First-principles data

According to SCAN, TiVO4 in I-4m2 (started as I-4m2) has a calculated band gap of 0.00 eV.
At the PBE level, trigonal GeSi₄C₅ in P3m1 (remark: doubtful: it includes the strain energy of another functional's geometry) shows a formation energy of -0.12 eV per atom.
At the LDA level, orthorhombic HfWO₅ in Pmn2₁ (+0.5% biaxial strain in the (010) plane) shows a volume of 13.9 Å³ per atom.
At the PBE level, tetragonal In₃GaSe₄ in I422 (at 0.5 GPa) shows a volume of 27.0 Å³ per atom.
According to PBEsol, trigonal MgCu₃O₄ in P3m1 has a formation energy of -0.96 eV per atom.
At the r²SCAN level, TlSr2AsCl2 in P-6m2 shows a volume of 32.2 Å³ per atom.
At the PBEsol level, cubic Ca₂OsH₆ in Fm-3m (+2% biaxial strain in the (110) plane) shows a volume of 10.4 Å³ per atom.
At the PBEsol level, cubic EuTiO₃ in Pm-3m (+0.5% biaxial strain in the (001) plane) (remark: doubtful) shows a density of states within about 0.2 eV of the Fermi level of 0.754 states/eV per atom and a spin polarisation near the Fermi level of 74.00 %.
At the RPBE+D3 level, CuPt-ordered InGaP2 in R3m shows a volume of 23.5 Å³ per atom.
At the PBE level, tetragonal Ba₂RuSnO₆ in P4/mmm shows a formation energy of -1.93 eV per atom.
At the PBEsol level, orthorhombic MoAg in Cmmm (remark: without LO-TO splitting) shows a highest zone-center phonon of 211 cm⁻¹.
According to PW91, Li2O in Fm-3m (+1.6% biaxial strain in the (111) plane, other dimensions held) has a calculated band gap of 5.13 eV. As measured, unstrained Li2O (Fm-3m) has a band gap of 8.0 eV.
According to MACE-MPA-0 (machine-learned potential), orthorhombic InGa₃Sb₃As in Amm2 (remark: without LO-TO splitting) has a highest zone-center phonon of 206 cm⁻¹.
At the PBE+U level, tetragonal La₂MnHfO₆ in P4/mmm (at 1.5 GPa) shows a density of states within about 0.2 eV of the Fermi level of 0.299 states/eV per atom, a spin polarisation near the Fermi level of 21.49 % and a largest spin moment on one atom of 4.251 μB.
According to LDA, tetragonal Ti₂ZrC₃ in I4/mmm has a density of states within about 0.2 eV of the Fermi level of 0.143 states/eV per atom.
At the optB88-vdW+U level, delafossite CuInO2 in R-3m shows a calculated band gap of 0.85 eV.
At the PBE level, tetragonal ZnO in P4₂/mnm shows a lowest optical phonon at the zone centre (negative if imaginary) of 45.24 cm⁻¹.
According to LDA, rhombohedral BiGaSb₂Te₆ in R3m has a formation energy of -0.14 eV per atom.
According to MACE-MPA-0 (machine-learned potential), orthorhombic TiWO₅ in Amm2 has a volume of 13.6 Å³ per atom.
According to PBE, rhombohedral BiNiO₃ in R3c has a formation energy of -0.93 eV per atom.
At the EAM (force field) level, orthorhombic Ta₂WMo₂ in Fmmm (+3% biaxial strain in the (001) plane) shows an energy relative to the unstrained cell of 34.03 meV/atom and a mean in-plane stress, positive in tension of 10.41 GPa.
According to PBEsol, cubic CoPdSi in F-43m (remark: without LO-TO splitting) has a highest zone-center phonon of 381 cm⁻¹.
At the SevenNet-l3i5 (machine-learned potential) level, orthorhombic CoAl₇ in Pmmm (+1% biaxial strain in the (001) plane) (remark: doubtful: it relaxed to a cell whose proportions differ from the given one's by over 8%) shows a volume of 15.1 Å³ per atom.
At the PBE+D3(BJ) level, Pt2SSe3 in Pm shows a lattice constant a of 4.780 Å, a lattice constant b of 3.723 Å, a lattice constant c of 6.448 Å, a density of 9.538 g/cm³ and a mean distance to the nearest neighbour of 2.468 Å.